First-principles data

1. YAlO3 in Imma, +1.5% uniaxial strain along [001]: AM05 m<sub>e</sub>* 0.80 m_0
2. orthorhombic HfTiO<sub>4</sub> in Pmc2<sub>1</sub>, No. 26: GLLB-SC harmonic average of the effective mass of holes over crystal directions 4.521 m_0
3. rhombohedral HfSnO<sub>4</sub> in R-3m, No. 166, under 10 GPa pressure: SevenNet-l3i5 (machine-learned potential) V/N 10.7 A^3/atom
4. trigonal InGaPAs in P3m1, No. 156, ε_[0001] = -2%, uniaxial: DFT-PBEsol energy relative to the unstrained structure 4.052 meV atom⁻¹, uniaxial normal stress (compression negative) -2.653 GPa
5. rhombohedral Sn<sub>2</sub>GeSi in R3m, No. 160, under 1 GPa pressure: GFN1-xTB (tight binding) V/N 27.5 A^3/atom
6. GeSSe, 2D slab: DFT-PBEsol lowest q = 0 optical phonon frequency ν<sub>opt</sub> (minus sign if imaginary) 123.3 cm⁻¹
7. orthorhombic AsGa<sub>2</sub>N<sub>3</sub> in Imm2, No. 44: DFT-PBEsol formation enthalpy 0.04 eV/atom
8. In3GaSe2S2 in P3m1, +3% biaxial strain in the (0001) plane: PBE+D3(BJ) out-of-plane strain normal to (0001) -2.123 %
9. W2Mo2SeS7 in Cm, +3% biaxial strain in the (100) plane, other dimensions held: GFN1-xTB (tight binding) energy relative to the unstrained structure 19.73 meV atom⁻¹, average of the two in-plane principal stresses (tension taken as positive) 5.688 GPa
10. cubic Li<sub>2</sub>CdPb in Fm-3m, No. 225: DFT-PBEsol K<sub>0</sub> 37 GPa
11. W3MoSe4Te3S in Pm: DFT (LDA) harmonic average of the effective mass of holes over crystal directions 1.130 m_0
12. tetragonal ScGaAl<sub>2</sub>P<sub>4</sub> in P4/mmm, No. 123, biaxially strained by +1% in the (001) plane: DFT-r2SCAN near-Fermi-level density of states (DOS, window half-width ≈ 0.2 eV) 0.254 states/eV per atom, average of the two in-plane principal stresses (tension taken as positive) 1.906 GPa
13. Ni2Cu3 in C2/m, -3% uniaxial strain along [100]: DFT-r2SCAN cell parameter a 8.040 Å, b-axis lattice constant 2.499 Å, c-axis length 6.119 Å, volumetric mass density 9.425 g cm⁻³, average nearest-neighbour interatomic distance 2.419 Å, min. Ni–1NN distance 2.423 Å
14. cinnabar-type HgTe, biaxially strained by +1% in the (0001) plane: DFT-PBE harmonic average of the effective mass of holes over crystal directions 0.708 m_0, energy relative to the unstrained structure 0.276 meV atom⁻¹, average of the two in-plane principal stresses (tension taken as positive) 0.135 GPa [measured: unstrained HgTe (zincblende, F-43m): hole mass = 0.4 m_e (300 K)]
15. orthorhombic TiFePtNi in Pmmm, No. 47, in the unit cell of MnFePtNi: DFT (LDA) near-Fermi-level density of states (DOS, window half-width ≈ 0.2 eV) 0.713 states/eV per atom, mean Fermi velocity ⟨v<sub>F</sub>⟩ 2.861 10⁵ m/s, spin polarization near E<sub>F</sub> -38.86 %, largest local magnetic moment (spin contribution) 1.483 Bohr magnetons
16. orthorhombic BaPbZrHfO<sub>6</sub> in Pmmm, No. 47: DFT (LDA) calculated E<sub>g</sub> (direct) 3.568 eV
17. rhombohedral Ge<sub>2</sub>STe in R3m, No. 160, biaxially strained by +1.5% in the (10-10) plane: HSE06@PBE calculated E<sub>g</sub> (direct) 0.609 eV
18. YIn2AlO6 in R3, +1.6% uniaxial strain along [0001], other dimensions held: DFT-r2SCAN average nearest-neighbour interatomic distance 2.018 Å, min. In–1NN distance 2.118 Å, largest In–ligand distance in the first coordination shell 2.314 Å
19. orthorhombic Al<sub>3</sub>B<sub>5</sub>C in Amm2, No. 38, biaxially strained by -1.5% in the (001) plane: DFT-PBE cell parameter a 3.451 Å, b-axis lattice constant 2.886 Å, c-axis length 15.32 Å, volumetric mass density 3.199 g cm⁻³, average nearest-neighbour interatomic distance 1.902 Å, min. Al–1NN distance 2.345 Å
20. trigonal MgCdZnS<sub>3</sub> in P3m1, No. 156: PET-MAD-S 1.6 (machine-learned potential) lowest q = 0 optical phonon frequency ν<sub>opt</sub> (minus sign if imaginary) 76.72 cm⁻¹
21. omega-phase Ti: CHGNet 0.3.0 (machine-learned potential) V/N 17.4 A^3/atom [measured: Ti (P63/mmc): volume = 17.66 Å³/atom (diffraction)]
22. trigonal SnPtS<sub>4</sub> in P-3m1, No. 164, biaxially strained by +2.25% in the (0001) plane: PBE+D3(BJ) calculated E<sub>g</sub> (direct) 1.067 eV
23. zinc-blende HgSe in F-43m, -0.75% biaxial strain in the (001) plane: PET-OMAD-S (machine-learned potential) energy relative to the unstrained structure 0.383 meV atom⁻¹, average of the two in-plane principal stresses (tension taken as positive) -0.276 GPa
24. Y2Mg3Zn5 in Amm2: DFT-r2SCAN V/N 20.4 A^3/atom